Simulation summary

Ag$_2$HgSnS$_2$Se$_2$ in Fmm2, tin-site tantalum, 1 in every 4 substituted
functional: HSE
computed maximum gap around the Fermi energy: 0.910 eV
computed energy separation between the highest filled and lowest empty states: 0.000 eV

WMo2Se4Te2, Bi substituting for Se (site 2 of 4) in a sheet, 1 in 12
functional: HSE
computed maximum gap around the Fermi energy: 1.012 eV
computed energy separation between the highest filled and lowest empty states: 0.560 eV
total spin moment m$_s$ of the cell: 1 μ_B
largest local magnetic moment (spin contribution): 0.334 μ_B

D019 WIr3 in P63/mmc, Ti substituting for Ir, 1 in 18
functional: GGA-PBEsol
substitutional energy: -0.47 eV

LiCo$_6$Ge$_6$ in P-31m, germanium-site gallium (site 3 of 3), 1 in every 18 substituted
functional: SevenNet-0 (machine-learned potential)
substitutional energy: 0.00 eV

Ta$_2$NbW$_4$ in Cm, tantalum-site hafnium (8-fold site), 1 in every 8 substituted
functional: r²SCAN
N(E) within ~0.4 eV of E$_F$: 0.684 states/eV per atom

GaAl6As7 in I-4m2, neutral As vacancy (site 2 of 4), 28-atom cell, from the pure elements
functional: r2SCAN+rVV10
remark: doubtful: it includes the strain energy of another functional's geometry
E$_{form}$: 4.30 eV

copper metasilicate in Pmma, copper-site vanadium, doped with 12.5% vanadium
functional: HSE06+D3(BJ)
remark: not the ground state
computed maximum gap around the Fermi energy: 2.560 eV
computed energy separation between the highest filled and lowest empty states: 0.059 eV
total spin moment m$_s$ of the cell: 8 μ_B
largest local magnetic moment (spin contribution): 1.607 μ_B
expt.: undoped CuSiO3 (dehydrated dioptase, R-3): band gap = 3.52 eV (powder, 300 K, UV-VIS reflectance)

CsNaCd$_2$Sb$_2$ in P-3m1, (11-20) slab, 7.3 Å thick film
functional: r²SCAN
average nearest-neighbor distance ⟨d$_{NN}$⟩: 3.058 Å
height difference between the highest and lowest nuclei in the film: 5.529 Å
closest atom–atom distance: 2.797 Å

HfAgZn, (100) film, roughly 8 angstroms thick, using the ordered phase's crystallographic axes, outermost silver atoms replaced by gold
functional: optB86b-vdW
computed E$_g$: 0.00 eV

CsGaSe$_2$ in C2/c, (100) slab, 10.5 Å thick film
functional: HSE
computed minimum direct band gap: 3.023 eV

Cs3RbCd2Pb2 in Pm, neutral Pb-on-Cd antisite, 32-atom cell, from the pure elements
functional: r2SCAN+rVV10
E$_{form}$: 0.29 eV

CaPd$_4$Au$_8$ in C2/m, neutral oxygen interstitial, relative to the pure elements, supercell of 26 atoms
functional: HSE
remark: doubtful: it includes the strain energy of another functional's geometry
E$_{form}$: 0.16 eV

zirconium titanate in Pmc2$_1$
functional: LDA
computed E$_g$: 2.85 eV
expt.: ZrTiO4 (alloy, Pbcn): band gap = 3.65 eV (diffuse reflectance at room temperature)

Sr$_2$TiPtO$_6$ in I4/m, (100) slab, 8.2 Å thick film
functional: HSE
computed E$_g$: 1.51 eV

MgCdSSe in Pmn21, (100) surface, 8.3 Å film
functional: GGA-PBEsol
valence band maximum below the vacuum level: 6.17 eV

Nb$_4$FeP in P4/mcc, niobium-site zirconium, 1 in every 16 substituted
functional: r2SCAN+SOC
remark: doubtful: it includes the strain energy of another functional's geometry
substitutional energy: -0.05 eV

KMnSbI$_6$ in P312, (11-20) slab, 15.1 Å thick film
functional: HISS
remark: doubtful: the result may have an error that comes from the set-up or the analysis
largest local magnetic moment (spin contribution): 4.731 μ_B

Sc$_2$Si$_3$ in Fdd2, (100) slab, 9.0 Å thick film
functional: MS1
N(E) within ~0.2 eV of E$_F$: 0.511 states/eV per atom

stannite Cu$_2$HgGeS$_4$
functional: SCAN
E$_{onset}$ (α = 10 μm⁻¹): 1.595 eV
reflectivity at 589 nm: 28.59 %
refractive index n (λ = 589 nm): 2.986
extinction coefficient at 589 nm: 0.915
refractive index n (λ = 193 nm): 2.123
extinction coefficient at 193 nm: 1.404

silver zinc tin sulfide in I-42m, tin-site platinum, 1 in every 4 substituted
functional: r2SCAN+rVV10
remark: doubtful: it includes the strain energy of another functional's geometry
substitutional energy: 2.44 eV

Mg$_3$Ag$_4$Al in I4/mmm
functional: HSE12s
N(E) within ~0.4 eV of E$_F$: 0.213 states/eV per atom

HfSnS$_4$ in C2/c, sheet, 1 ML
functional: r2SCAN+D3(BJ)
cleavage energy E$_{cl}$: 0.30 J m-2

Sn$_2$SSe$_3$ in P2/m, sheet, 1 ML
functional: r2SCAN+D3(BJ)
computed E$_g$: 1.15 eV

RhPtAl2 in P4/mmm
functional: GGA-PBEsol
Debye temperature from elastic constants: 415.4 K

LaPd$_2$GeSb in P4/nmm, (110) slab, 4.5 Å thick film
functional: r²SCAN
surface energy per unit area: 1.01 J m-2

Rb$_2$PdF$_3$Br in Amm2, neutral rubidium vacancy, supercell of 28 atoms
functional: r²SCAN
computed maximum gap around the Fermi energy: 1.715 eV
computed energy separation between the highest filled and lowest empty states: 0.111 eV

GdRu$_2$B$_2$ in Fddd, (001) slab, 4.9 Å thick film
functional: PET-OMat-S (machine-learned potential)
surface energy per unit area: 2.32 J m-2

Cd$_4$Se$_3$Te in R3m, selenium-site bromine (site 3 of 3), 1 in every 12 substituted
functional: MS-B86bl
remark: doubtful: it includes the strain energy of another functional's geometry
substitutional energy: 0.69 eV

CuAl2-type Ta$_2$Ni in I4/mcm, nickel-site ruthenium, 1 in every 8 substituted
functional: PET-OMat-S (machine-learned potential)
substitutional energy: 0.26 eV

Zr2MnIr2NiAl2 in P-4m2, neutral Ir vacancy (site 2 of 2), 32-atom cell
functional: r²SCAN
remark: doubtful: the cells may be in different spin or electronic states, so their differences needn't come from the stated change
N(E) within ~0.4 eV of E$_F$: 0.598 states/eV per atom
total spin moment m$_s$ of the cell: 10.87 μ_B

orthorhombic silicon diphosphide in Pnma, sheet, 3L
functional: rVV10
hole effective mass (harmonic mean over directions): 0.605 m_e

Sc$_2$Sb in P4/nmm, (101) slab, 11.0 Å thick film
functional: r2SCAN+SOC
N(E) within ~0.2 eV of E$_F$: 1.267 states/eV per atom